compound  space group  case  measured  theory  remark  highest-frequency Γ mode without LO–TO splitting [1/cm]
MgNaAsO4  No. 82  20 GPa  -  PBEsol  without LO-TO splitting  867
Sr3Ga2S6  I4/mmm  -  -  PBEsol  without LO-TO splitting  402
GaAg3Eu  No. 107  -  -  PBEsol  without LO-TO splitting  203
wolframite-type VInO4  No. 13  -  VInO4 (Cmcm): highest zone-centre phonon 918 cm⁻¹ (Raman)  r2SCAN  without LO-TO splitting  827